First-principles data

Within HSE03, magnesium metavanadate [C2/m, monoclinic] (under 4 GPa pressure) is found to have a computed smallest direct gap of 3.613 eV.

rock-salt LiCl [Fm-3m] was studied in DFT-PBE, where its formation energy equals -2.0 eV per atom. When it is measured, the formation enthalpy is -2.117 eV/atom (compiled standard enthalpy).

wurtzite gallium arsenide [P6$_3$mc, hexagonal] was studied in DFT-r2SCAN, where its elastic constant C33 equals 164.9 GPa, its elastic constant C44 equals 38.55 GPa, its Poisson's ratio (Hill average) equals 0.232, its Vickers hardness (empirical estimate) equals 7.120 GPa, its longitudinal speed of sound in a polycrystal equals 5.057 km/s and its transverse speed of sound in a polycrystal equals 2.989 km/s. As measured, GaAs (F-43m) has a Poisson's ratio of 0.25, a Knoop hardness of 750 kgf/mm² (50 g load), a longitudinal speed of sound of 5.09 km/s (298 K) and a transverse speed of sound of 3.35 km/s (300 K).

Mg1 N2 Zr1 [R$\bar{3}$m, rhombohedral] was studied in DFT-PBEsol, where its elastic constant C33 equals 348.0 GPa, its elastic constant C44 equals 98.47 GPa, its Poisson's ratio (Hill average) equals 0.217, its longitudinal speed of sound in a polycrystal equals 8.309 km/s, its transverse speed of sound in a polycrystal equals 4.995 km/s and its elastic Debye temperature equals 732.7 K.

Within DFT-PBE, Fe1 Li1 N1 [P6$_3$mc, hexagonal] (+1.5% [0001] uniaxial strain) is found to have a volume of 11 Å³ per atom.

Within SCAN, SnCuSi2O6 [C2/c] is found to have a largest spin moment on one atom of 0.715 μB.

ordered Mg$_{0.5}$Zn$_{0.5}$O [P3m1, trigonal] (-0.8% [0001] uniaxial strain) was studied in DFT-PBE (remark: without LO-TO splitting), where its highest zone-center phonon frequency equals 517 cm⁻¹.

Within DFT-PBE, Cu [Fm-3m] is found to have a bulk modulus of 138 GPa. Measurements on Cu (Fm-3m) find a bulk modulus of 140 GPa (293 K, soft).

Within PBE+D3(BJ), TaNbMo2S8 [Imm2] (-1% biaxial strain in the (010) plane) is found to have a lattice constant a of 3.192 Å, a lattice constant b of 24.03 Å, a lattice constant c of 5.535 Å, a density of 5.651 g/cm³, a mean distance to the nearest neighbour of 2.424 Å and a shortest distance from Ta to its first shell of neighbours of 2.438 Å.

corundum vanadium sesquioxide [R$\bar{3}$c, rhombohedral] was studied in RPBE, where its net magnetic moment equals 0.5 μB per atom.

Within DFT-PBEsol, AlAsO4 [I-4] (-0.8% biaxial strain in the (001) plane) is found to have a lattice constant a of 5.081 Å, a lattice constant c of 7.610 Å, a density of 2.804 g/cm³, a mean distance to the nearest neighbour of 1.706 Å, a shortest distance from O to its first shell of neighbours of 1.696 Å and a longest distance from O to its first shell of neighbours of 1.756 Å. In the lab, unstrained AlAsO4 (P3121) shows a density of 3.25 g/cm³.

Cu2 Ga1 In1 Se4 [I$\bar{4}$, tetragonal] was studied in HSE03, where its computed band gap equals 0.9 eV.

Within vdW-DF2, Ag5 Ni4 Sn3 [P3m1, trigonal] (remark: doubtful: the average over energy may be far from the value at the Fermi level itself, and can even change the other way) is found to have a density of states within about 0.4 eV of the Fermi level of 0.694 states/eV per atom.

O6 Re1 S1 [I4/mmm, tetragonal] (under 7.5 GPa pressure) was studied in DFT-PBE, where its density of states within about 0.4 eV of the Fermi level equals 0.273 states/eV per atom.

hafnium oxide [Pbcn, orthorhombic] was studied in r2SCAN+rVV10, where its mean electron effective mass equals 0.99 electron masses.

In3AlGa2P6 [P31m] (+1% biaxial strain in the (0001) plane) was studied in DFT-PBEsol (remark: without LO-TO splitting), where its highest zone-center phonon frequency equals 405 cm⁻¹.